Ga5AlP5As [Cm], +0.5% biaxial strain in the (001) plane by HSE06@PBE => computed smallest direct gap 1.649 eV
cubic SrTiO3, at 4.5 GPa by DFT-PBEsol => computed smallest direct gap 2.223 eV; vs measured: SrTiO3 (cubic perovskite, Pm-3m) at ambient pressure: smallest direct gap 3.75 eV
rock-salt KCl [No. 225] by GW (G₀W₀@PBE) => computed smallest direct gap 7.867 eV; vs measured: band gap 8.5 eV
orthorhombic BiOF [No. 70] by HSE06@PBE => computed smallest direct gap 4.392 eV; vs measured: BiOF (P4/nmm): band gap 3.4 eV
tetragonal Sn2GeSiO8 [No. 82], (110)-plane biaxial strain: +0.8% by HSE06@PBE => computed smallest direct gap 3.306 eV
monoclinic MgCdZn2Te4 [No. 6] by HSE06@PBE => computed smallest direct gap 1.919 eV
monoclinic Ge5SiN8 [No. 6], under uniaxial strain of +0.5% in the [010] direction by DFT-PBEsol => computed smallest direct gap 2.486 eV
tetragonal Cd5S2Se2Te [No. 119], under uniaxial strain of -4.5% in the [001] direction by DFT (r2SCAN) => computed smallest direct gap 1.061 eV
MgCd3Zn2O6 [Cm], -0.8% biaxial strain in the (001) plane by DFT-PBE => computed smallest direct gap 0.356 eV
Na3OCl [Pm-3m], +2% biaxial strain in the (111) plane by GW (G₀W₀@PBEsol) => computed smallest direct gap 3.963 eV
trigonal BeZnTe2 [No. 156] by HSE06@PBE => computed smallest direct gap 2.717 eV
trigonal Y2O2S, (11-20)-plane biaxial strain: +2% by DFT-PBEsol => computed smallest direct gap 2.990 eV
SnO, isolated sheet by HSE06@PBE => computed smallest direct gap 3.557 eV
tetragonal Zn2SSe [No. 115], (001)-plane biaxial strain: +2% by DFT-PBEsol => computed smallest direct gap 1.447 eV
rhombohedral Ti2Pt2GeSi [No. 160], ε_biax = +2% in the (11-20) plane, all other strains zero by PBE0 => computed smallest direct gap 2.639 eV
rock-salt SrTe [Fm-3m], +2.4% uniaxial strain along [001], other dimensions held by hybrid DFT (HSE06) => computed smallest direct gap 2.927 eV; vs measured: unstrained SrTe (Fm-3m): smallest direct gap 3.6 eV (optical spectroscopy)